First-principles data

tetragonal PtU$_{2}$C$_{2}$ (space group No. 139)
functional: PBEsol
B$_{0}$: 187 GPa

Sn2Pb3Si3 (space group Amm2)
functional: SevenNet-l3i5 (machine-learned potential)
B$_{0}$: 45 GPa

trigonal Zn$_{2}$Cu$_{2}$Sr$_{3}$As$_{4}$ (space group No. 164)
functional: SevenNet-l3i5 (machine-learned potential)
B$_{0}$: 52 GPa

triclinic ZnLi$_{2}$Br$_{2}$I$_{2}$ (space group No. 1)
functional: PET-MAD-S 1.6 (machine-learned potential)
B$_{0}$: 14 GPa

trigonal Ni$_{5}$Co$_{3}$Si$_{4}$ (space group No. 156)
functional: SevenNet-l3i5 (machine-learned potential)
B$_{0}$: 224 GPa

Mn3Ge (space group Pm-3n)
functional: r²SCAN
remark: doubtful
B$_{0}$: 85 GPa
expt.: Mn3Ge (hexagonal kagome, antiferromagnetic, P63/mmc): bulk modulus = 65.9 GPa (single crystal, 300 K, resonant ultrasound spectroscopy)

orthorhombic Pd$_{4}$Au (space group No. 71)
functional: PET-OMat-S (machine-learned potential)
B$_{0}$: 157 GPa

Mg2AsBiO6 (space group R3)
functional: MACE-MPA-0 (machine-learned potential)
B$_{0}$: 135 GPa

Au2AgSb (space group P4/mmm)
functional: PBEsol
B$_{0}$: 121 GPa

hexagonal Hf$_{2}$CAs (space group No. 194), using the Hf$_{2}$CSb cell parameters
functional: r²SCAN
B$_{0}$: 106 GPa

CaF2-type iron disilicide
functional: r²SCAN
B$_{0}$: 191 GPa
expt.: FeSi2 (Cmce): bulk modulus = 243.5 GPa

tetragonal Ga$_{12}$AuPtSr$_{2}$ (space group No. 139)
functional: PBEsol
B$_{0}$: 73 GPa